hexagonal Ni2In (space group P63/mmc), at 4.5 GPa by r2SCAN meta-GGA (remark: doubtful: the average over energy may be far from the value at the Fermi level itself, and can even change the other way) => DOS near EF (about ±0.2 eV) 0.630 states/eV per atom
Ti4V2CN (space group P-3m1), on the lattice of Ti4Al2CN by r2SCAN meta-GGA => DOS near EF (about ±0.2 eV) 1.092 states/eV per atom
VWGe2Si2 (space group P4/mmm), +1% biaxial strain in the (001) plane by DFT-LDA => DOS near EF (about ±0.2 eV) 0.358 states/eV per atom
CuGaO2 (space group R3m, No. 160), under 1.5 GPa pressure by GGA-PBE => DOS near EF (about ±0.2 eV) 0.378 states/eV per atom, average band velocity magnitude at EF 1.721 10⁵ m/s
HfMo2Nb2N5 (space group I4mm, No. 107) by SCAN (remark: doubtful) => DOS near EF (about ±0.2 eV) 0.362 states/eV per atom
Hf4C3N (space group Pm-3m, No. 221) by r2SCAN meta-GGA => DOS near EF (about ±0.2 eV) 0.151 states/eV per atom, Voigt–Reuss–Hill shear modulus 209.5 GPa, E_Hill 497.3 GPa, C11 561.9 GPa, C12 116.2 GPa, C44 201.0 GPa
NaHg2 (space group Fd-3m, No. 227), under 2.5 GPa pressure by revPBE (remark: doubtful) => DOS near EF (about ±0.2 eV) 0.353 states/eV per atom
NaCuHBr2 (space group Pmmm, No. 47), under 5 GPa pressure by GGA-PBE => DOS near EF (about ±0.2 eV) 0.268 states/eV per atom
Sn2SiC (space group P-6m2, No. 187) by rev-vdW-DF2 => DOS near EF (about ±0.2 eV) 0.450 states/eV per atom, average band velocity magnitude at EF 3.830 10⁵ m/s
NbMo2S4TeSe, sheet by GGA-PBEsol => DOS near EF (about ±0.2 eV) 0.396 states/eV per atom
Li2Ba2Cd3Sn3 (space group Cm, No. 8), -2.25% isotropic strain within the (100) plane by GGA-PBE => DOS near EF (about ±0.2 eV) 0.489 states/eV per atom
KIn2CP (space group P4mm), -2.25% biaxial strain in the (110) plane by DFT-LDA (remark: doubtful: it relaxed to a cell whose proportions differ from the given one's by over 8%) => DOS near EF (about ±0.2 eV) 0.233 states/eV per atom, energy relative to the unstrained structure 6.782 meV/atom, direction-averaged in-plane stress σip (positive for tension) -2.092 GPa
WPt3Si4 (space group Pm, No. 6) by r2SCAN+rVV10 => DOS near EF (about ±0.2 eV) 0.395 states/eV per atom
hcp Co (space group P63/mmc), started as P-3m1 by GGA-PBE => DOS near EF (about ±0.2 eV) 0.893 states/eV per atom, spin polarisation near the Fermi level -65.71 %, maximum local spin moment 1.591 Bohr magnetons, E − E_hcp 0.00 meV/atom [experimental value: ordered moment = 1.71 μB (powder, for Co)]
NbSeTe, sheet by WC => DOS near EF (about ±0.2 eV) 1.020 states/eV per atom
PdCo2Si6 (space group P-3m1, No. 164) by rev-vdW-DF2 => DOS near EF (about ±0.2 eV) 0.257 states/eV per atom
LiRu3Si2 (space group P6/mmm, No. 191) by GGA-PBEsol => DOS near EF (about ±0.2 eV) 1.058 states/eV per atom, spin polarisation near the Fermi level 4.55 %, maximum local spin moment 0.328 Bohr magnetons
Pd3Ni3GeSi2 (space group P-6, No. 174), under 12 GPa pressure by GGA-PBEsol => DOS near EF (about ±0.2 eV) 0.228 states/eV per atom
Hg2SnSe2Te (space group I4/mmm) by r2SCAN meta-GGA => DOS near EF (about ±0.2 eV) 0.267 states/eV per atom
MoNbS4 (space group P-6m2, No. 187) by PBE+D3(BJ) => DOS near EF (about ±0.2 eV) 0.429 states/eV per atom
CoNiO2 (space group R-3m, No. 166), +1.2% isotropic strain within the (11-20) plane by GGA-PBE => DOS near EF (about ±0.2 eV) 0.661 states/eV per atom, average band velocity magnitude at EF 1.256 10⁵ m/s, spin polarisation near the Fermi level -99.90 %, maximum local spin moment 2.381 Bohr magnetons, energy relative to the unstrained structure 1.977 meV/atom, direction-averaged in-plane stress σip (positive for tension) 3.084 GPa
ScTe (space group Fm-3m, No. 225), same cell size and shape as ScSe by AM05 => DOS near EF (about ±0.2 eV) 0.511 states/eV per atom, average band velocity magnitude at EF 7.350 10⁵ m/s
RuCoNi (space group C2/m, No. 12), ε_[010] = -1.5%, uniaxial by GGA-PBEsol => DOS near EF (about ±0.2 eV) 1.366 states/eV per atom, spin polarisation near the Fermi level -17.15 %, maximum local spin moment 1.380 Bohr magnetons, energy relative to the unstrained structure 2.611 meV/atom, longitudinal stress in uniaxial tension (+) or compression (−) -4.940 GPa
PbNi3SnS2 (space group R-3m, No. 166), +2.4% isotropic strain within the (0001) plane by RPBE => DOS near EF (about ±0.2 eV) 0.489 states/eV per atom, energy relative to the unstrained structure 4.697 meV/atom, direction-averaged in-plane stress σip (positive for tension) 1.762 GPa